Cd2Au2ScY [#99], 2/2 SL by DFT (r2SCAN) => volume 21.0 Å³/atom
ordered Ba0.5Sr0.5O2 [#12], 1/1 SL by BEEF-vdW => volume 16.1 Å³/atom
GaYGe [#10], 1/1 SL by PET-OMAD-S (machine-learned potential) => volume 21.1 Å³/atom
bismuth orthotantalate [#141] by hybrid DFT (HSE06) => volume 15.7 Å³/atom; vs experiment: BiTaO4 (Pnna): volume = 13.72 Å³/atom (diffraction)
Al2Pt2LaAg [#164] by r2SCAN+SOC => volume 19.3 Å³/atom
ordered Mg0.5Cd0.5At2 [#82], 1/1 SL by PET-MAD-S 1.6 (machine-learned potential) (remark: doubtful: it relaxed to a cell whose proportions differ from the given one's by over 8%) => volume 44.2 Å³/atom
ZrHfCSe [#187] by DFT (r2SCAN) => volume 16.2 Å³/atom
Nb2KCsN4 [#216] by SevenNet-0 (machine-learned potential) => volume 22.6 Å³/atom
ZnPd2Ag2Sr2Ge3 [#3], 2/2 SL by HSE03 => volume 21.0 Å³/atom
Li2YAg [F-43m] by MS2 => volume 20.8 Å³/atom
Zr3Cu2In [P4/mmm] by PET-MAD-S 1.6 (machine-learned potential) => volume 18.7 Å³/atom
InNi2La [#51] by PET-OMat-S (machine-learned potential) => volume 19.5 Å³/atom